{"formula": "Cs3Y2I9", "sg": "C2/c, #15", "xc": "HSE06", "theoretical smallest direct gap [eV]": 3.67}
{"formula": "MgHfB4", "sg": "P6/mmm, #191", "xc": "r²SCAN", "G [GPa]": 154, "Young's modulus of elasticity [GPa]": 363}
{"formula": "LaCuTeS", "sg": "P21/c", "case": "elements: metals", "xc": "r2SCAN+rVV10", "remark": "another defect is cheaper", "formation energy of the most stable exchange antisite pair [eV]": 4.45}
{"formula": "La2Cu(SeO3)4 (110) surface", "sg": "P21/c, #14", "xc": "r2SCAN+U+rVV10", "remark": "perhaps lowered by a distortion", "surface energy σ [J/m^2]": 0.62}
{"formula": "La4MgAl2O10", "sg": "I4/mmm", "case": "(001) surface", "xc": "r²SCAN", "ionization potential [eV]": 3.74}
{"formula": "Co5Ge", "sg": "P-62m", "xc": "r²SCAN", "maximum local magnetic moment [Bohr magnetons]": 1.86, "net magnetization [T]": 1.49, "absolute spin polarisation at the Fermi level [%]": 70, "energy of the lowest non-ferromagnetic order relative to the ferromagnetic state [meV per magnetic atom]": 90}
{"formula": "neodymium dioxymonocyanamide", "sg": "P-3m1, #164", "xc": "r2SCAN+D4", "G [GPa]": 21, "Young's modulus of elasticity [GPa]": 60}
{"formula": "Sr2YFe3O8", "sg": "P4/mmm, #123", "xc": "r2SCAN+U", "magnetic moment per atom [Bohr magnetons per atom]": 0.00}
{"formula": "CaAuSb", "sg": "F-43m, #216", "xc": "r²SCAN", "volume per atom [Å³ per atom]": 25.8, "lab value": "CaAuSb (P63/mmc): volume 23.85 Å³/atom (diffraction)"}
{"formula": "HfNi3", "sg": "I4/mmm", "xc": "r²SCAN", "G [GPa]": 91, "Young's modulus of elasticity [GPa]": 236}
{"formula": "NaCuZnIn2Te5", "sg": "P212121", "xc": "r²SCAN", "volume per atom [Å³ per atom]": 31.0}
{"formula": "Al2Te2Se", "sg": "Cmc21, #36", "case": "Zn incorporated on the Al sublattice", "xc": "the study of a defect (r2SCAN+rVV10, against HSE06's band edges, with one trapped carrier's self-interaction removed)", "E_f(defect) at EF = (EV + EC)/2 for the most favorable chemical potentials [eV]": -0.03}
{"formula": "Mg15Te4Se11", "sg": "P3m1", "xc": "r²SCAN", "mass density [g/cc]": 3.43, "ΔE vs. competing phases [meV per atom]": 25, "cohesive energy (E_coh) [eV atom⁻¹]": 3.42}
{"formula": "LaGa4Ge2", "sg": "C2, #5", "xc": "r²SCAN", "mass density [g/cc]": 6.32, "ΔE vs. competing phases [meV per atom]": 84, "cohesive energy (E_coh) [eV atom⁻¹]": 3.61, "Fermi-level density of states [per eV per atom]": 0.37}
{"formula": "SrCu2GeSe2S2", "sg": "P3121, #152", "xc": "r²SCAN", "B0 [GPa]": 58}
{"formula": "Cd2SiAs2Br2", "sg": "I-42d", "xc": "r2SCAN+rVV10", "mass density [g/cc]": 4.93, "ΔE vs. competing phases [meV per atom]": 78, "cohesive energy (E_coh) [eV atom⁻¹]": 2.84}
{"formula": "Sr4La5In5Ta2O24", "sg": "P-1, #2", "xc": "r²SCAN", "volume per atom [Å³ per atom]": 14.2}
{"formula": "Lu3TiV7PO24", "sg": "P1", "xc": "HSE06", "theoretical energy gap [eV]": 2.65}
{"formula": "Ba2PdH4", "sg": "P1, #1", "xc": "r2SCAN+rVV10", "G [GPa]": 15, "Young's modulus of elasticity [GPa]": 39}
{"formula": "V8O7", "sg": "Fm-3m", "xc": "r²SCAN", "magnetic moment per atom [Bohr magnetons per atom]": 0.00}
{"formula": "Pm4NiO7", "sg": "C2/m, #12", "xc": "r²SCAN", "mass density [g/cc]": 7.49, "ΔE vs. competing phases [meV per atom]": 37}
{"formula": "K7LiPb8O12", "sg": "R3, #146", "xc": "HSE06", "theoretical energy gap [eV]": 2.55}
{"formula": "silicon dioxide", "sg": "C2, #5", "xc": "r2SCAN+rVV10, with faces that a learned potential relaxed and DFT didn't", "nanoparticle formation energy ΔEf at a size of 5 nm, using slab models relaxed only with a machine-learned interatomic potential [eV atom⁻¹]": -2.769}
{"formula": "Zr5MnSi3", "sg": "P-62m", "xc": "r²SCAN", "volume per atom [Å³ per atom]": 18.4}
{"formula": "ZnInO(PO4)", "sg": "Pnma", "xc": "r2SCAN+rVV10", "magnetic moment per atom [Bohr magnetons per atom]": 0.00}
{"formula": "Cu2Fe3S10", "sg": "P1, #1", "xc": "r²SCAN", "volume per atom [Å³ per atom]": 14.3}
{"formula": "Gd2SiO5", "sg": "P21/c", "xc": "r²SCAN", "enthalpy of formation [eV atom⁻¹]": -3.57}
{"formula": "Mg19Cd5Te23", "sg": "Amm2, #38", "xc": "r2SCAN+rVV10", "ΔE vs. competing phases [meV per atom]": 46}
{"formula": "Fe2Pt", "sg": "I4/mmm, #139", "xc": "r²SCAN", "magnetic moment per atom [Bohr magnetons per atom]": 2.14}
{"formula": "LaReO4(CO3)", "sg": "Iba2, #45", "xc": "r2SCAN+rVV10", "G [GPa]": 19, "Young's modulus of elasticity [GPa]": 50}
{"formula": "ZrMo3O8", "sg": "P3m1, #156", "xc": "r²SCAN", "volume per atom [Å³ per atom]": 11.6}
{"formula": "Y2Sn3S6", "sg": "C2/m", "case": "neutral S vacancy, S-rich", "xc": "HSE06+D3", "formation energy [eV]": 3.39}